Simulation summary

According to r²SCAN+rVV10, alpha-GeSe has an a-axis lattice constant of 11.00 Å, a lattice parameter b of 3.792 Å and a unit-cell parameter c of 4.563 Å. As measured, it has a = 10.818, b = 3.833, c = 4.388 Å (powder XRD, on the paper's own axes).

According to r²SCAN, tetragonal Sc4RuZn (P4/mmm) has an a-axis lattice constant of 3.264 Å, a unit-cell parameter c of 11.45 Å, a calculated density of 4.714 g/cm³, an average nearest-neighbor distance ⟨dNN⟩ of 2.795 Å and a min. internuclear distance of 2.754 Å.

At the r²SCAN level, P replacing Te (P_Te) in trigonal Pd2BiTe3 (P-3m1) (1 in 18) shows an a-axis lattice constant of 8.121 Å, a unit-cell parameter c of 5.332 Å, a ⟨d⟩ from the doped site to its 3 NNs of 2.440 Å and a volume change per atom of -1.252 %.

At the r²SCAN level, Lu replacing Nb (Lu_Nb) in fergusonite YNbO4 (C2/c) (1 in 4) shows an a-axis lattice constant of 7.253 Å, a lattice parameter b of 10.97 Å, a unit-cell parameter c of 5.237 Å, a ⟨d⟩ from the doped site to its 4 NNs of 2.140 Å and a volume change per atom of 1.826 %.

According to r²SCAN, tetragonal WNbSi2P2 (P4mm) has an a-axis lattice constant of 3.410 Å, a unit-cell parameter c of 7.594 Å, a calculated density of 7.423 g/cm³, an average nearest-neighbor distance ⟨dNN⟩ of 2.538 Å and a mean W–neighbor distance (9 nearest neighbors) of 2.595 Å.

At the r²SCAN level, monoclinic BaRuCoO5 (C2/c) (remark: doubtful) shows an a-axis lattice constant of 6.769 Å, a lattice parameter b of 9.434 Å, a unit-cell parameter c of 7.364 Å, a calculated density of 5.740 g/cm³, an average nearest-neighbor distance ⟨dNN⟩ of 1.958 Å and a β angle of the conventional unit cell of 111.8 degrees.

At the r²SCAN level, cubic MgZrIrAl (F-43m) shows an a-axis lattice constant of 6.420 Å, a calculated density of 8.403 g/cm³, an average nearest-neighbor distance ⟨dNN⟩ of 2.780 Å and a min. internuclear distance of 2.780 Å.

According to r²SCAN, Pb replacing Co (Pb_Co) in D019 MoCo3 (P6_3/mmc) (1 in 18) (remark: doubtful) has an a-axis lattice constant of 5.142 Å, a unit-cell parameter c of 4.188 Å, a ⟨d⟩ from the doped site to its 12 NNs of 2.674 Å and a volume change per atom of 5.260 %.

According to r²SCAN, trigonal Hf4In2BN (P-3m1) has an a-axis lattice constant of 3.345 Å and a unit-cell parameter c of 14.73 Å.

According to r²SCAN, Bi replacing Si (Bi_Si) in chalcopyrite-type ZnSiP2 (1 in 8) has an a-axis lattice constant of 5.419 Å, a unit-cell parameter c of 10.64 Å, a ⟨d⟩ from the doped site to its 4 NNs of 2.631 Å and a volume change per atom of 3.522 %.

At the r²SCAN level, Bi replacing Sn (Bi_Sn) (next to 1 Ge and 3 Sn) in trigonal Sn3Ge7Si2 (P3m1) (1 in 9) shows an a-axis lattice constant of 4.121 Å, a unit-cell parameter c of 20.75 Å, a ⟨d⟩ from the doped site to its 4 NNs of 2.818 Å and a volume change per atom of 0.871 %.

According to r²SCAN, Cu replacing Hg (Cu_Hg) (next to 1 Cl and 1 P) in monoclinic Hg2PCl2 (C2/m) (1 in 12) has an a-axis lattice constant of 8.698 Å, a lattice parameter b of 8.031 Å, a unit-cell parameter c of 7.610 Å, a ⟨d⟩ from the doped site to its 2 NNs of 2.270 Å and a volume change per atom of -1.318 %.